DFT results

| formula | symmetry | case | functional | remark | volume [Å³/atom] | measured |
|---|---|---|---|---|---|---|
| LuYSe2F2 | R-3m | +1.6% isotropic strain within the (0001) plane | MACE-MPA-0 (machine-learned potential) | - | 21.9 | - |
| PdCrO2 | R-3m | - | DFT-PBE | not the ground state | 11.6 | - |
| Rh3Pt5 | I4/mmm | +0.5% isotropic strain within the (001) plane | PET-OMat-S (machine-learned potential) | - | 15.1 | - |
| Cs3IBr2 | P-6m2 | - | DFT (LDA) | - | 45.6 | - |
| Li5In3O4 | Pm | under 4 GPa | SevenNet-0 (machine-learned potential) | - | 12.9 | - |
| Zr3HfSe8 | P-4m2 | - | PET-MAD-S 1.6 (machine-learned potential) | - | 24.4 | - |
| SiGe7 | Amm2 | - | DFT-PBE | - | 23.5 | - |
| Ge3Bi2Te6 | R3m | -0.5% biaxial strain in the (0001) plane | r2SCAN+rVV10 | - | 30.4 | unstrained Ge3Bi2Te6 (R3m): volume 28.37 Å³/atom (diffraction) |
| SnSb2Se2Te2 | R3m | - | rev-vdW-DF2 | - | 29.8 | - |
| Ga8P3NAs4 | R3m | - | GFN1-xTB (tight binding) | - | 22.0 | - |
| CrSr2N3 | P-1 | under 12 GPa | PET-OMat-S (machine-learned potential) | - | 14.2 | CrSr2N3 (P-1) at ambient pressure: volume 15.60 Å³/atom (173 K, diffraction) |
| Hf2BiKO6 | Amm2 | relaxed from the Cm phase | DFT-PBEsol | - | 13.9 | - |
| In6PAs2Sb3 | P3m1 | - | DFT-PBEsol | - | 30.8 | - |
| InGaAl2O6 | R3 | - | DFT-PBEsol | - | 9.7 | - |
| NbW2Ge3Si3 | I4mm | -1% biaxial strain in the (100) plane | PET-OMAD-S (machine-learned potential) | - | 14.3 | - |
| LiBO2 | P21/c | at 4 GPa | PW91 | - | 8.5 | LiBO2 (P21/c) at ambient pressure: volume 9.26 Å³/atom (diffraction) |